Computed values

With GGA-PBE, we obtain for Sr2HfRuO6 in I4/m a density of electronic states g(E) within roughly 0.4 eV on either side of the Fermi level of 0.282 states/eV per atom, a spin polarisation in the vicinity of the Fermi level of -69.40 % and a maximum spin magnetic moment on a single atom of 1.394 μB.
With LDA, we obtain for VSnO$_{4}$ in #30 (remark: doubtful: it includes the strain energy of another functional's geometry) an E$_{form}$ of -2.29 eV/atom.
With EAM (force field), we obtain for Ti$_{2}$TaMo$_{3}$ in #65 (-2% (001) biaxial strain) a cell volume per atom of 16.2 A^3/atom.
Calculations on WMo3S8 in Pmm2 (+3% biaxial strain in the (010) plane, other dimensions held) with rSCAN yield a directionally averaged hole effective mass (harmonic mean) of 0.665 mₑ.
With LAK, we obtain for face-centered cubic ruthenium an elastic tensor component C$_{44}$ of 230.3 GPa, a Hill-averaged Poisson ratio of 0.244, a longitudinal sound speed in the polycrystalline material of 6.562 km/s, a v$_{t}$ (polycrystal) of 3.819 km/s and an elastic Debye temperature θ$_{D}$ of 521.6 K. As measured, Ru (P63/mmc) has a longitudinal speed of sound of 6530 m/s and a transverse speed of sound of 3.93 km/s (single crystal, 295 K). As measured, Ru (hcp, P63/mmc) has a Poisson's ratio of 0.25. As measured, Ru (hexagonal, P63/mmc) has a Debye temperature of 600 K (approximate).
Calculations on ordered Zr$_{0.8}$Ti$_{0.2}$N in #12 with GGA-PBE yield a density of electronic states g(E) within roughly 0.2 eV on either side of the Fermi level of 0.384 states/eV per atom.
Calculations on MgZn2O3 in Cm (+1.2% biaxial strain in the (100) plane) with rigid-ion Morse (force field) yield a cell volume per atom of 11.9 A^3/atom.
Calculations on Cd2ZnS3 in Imm2 with GGA-PBE yield a cell volume per atom of 24.0 A^3/atom.
Calculations on fcc iron in #225 with PET-OMat-S (machine-learned potential) (remark: not the ground state) yield a cell volume per atom of 10.3 A^3/atom. In experiments on it, the volume is 11.89 Å³/atom (diffraction).
With GLLB-SC, we obtain for ordered Sn$_{0.75}$Si$_{0.25}$O$_{2}$ in #65 (+3% (100) biaxial strain) an average electron effective mass of 0.24 mₑ.
Calculations on chlorargyrite (silver chloride) (ε_[001] = +1.5%, uniaxial) with PBE0@PBE yield a theoretical VBM–CBM gap of 3.06 eV. Experimentally, unstrained AgCl (rock-salt, Fm-3m) has a band gap of 3.2 eV (300 K, indirect).
Calculations on CoPtSi$_{2}$ in #6 with LDA yield a cell volume per atom of 12.9 A^3/atom.
With GGA-PBEsol, we obtain for TiNb2CN2 in Imm2 (+1.5% uniaxial strain along [001]) a density of electronic states g(E) within roughly 0.2 eV on either side of the Fermi level of 0.347 states/eV per atom, a strain energy per atom of 2.802 meV/atom and a uniaxial stress (tension positive) of 5.722 GPa.
With r²SCAN, we obtain for Ba2TiTaO6 in P4/mmm (on the lattice of Pb2TiTaO6) a theoretical VBM–CBM gap of 0.00 eV.
Calculations on half-Heusler TiNiGe with GGA-PBE yield a cell volume per atom of 15.2 A^3/atom.
Calculations on zinc silicon nitride (ZnSiN$_{2}$) in #160 with PET-MAD-S 1.6 (machine-learned potential) yield an incompressibility of 186 GPa.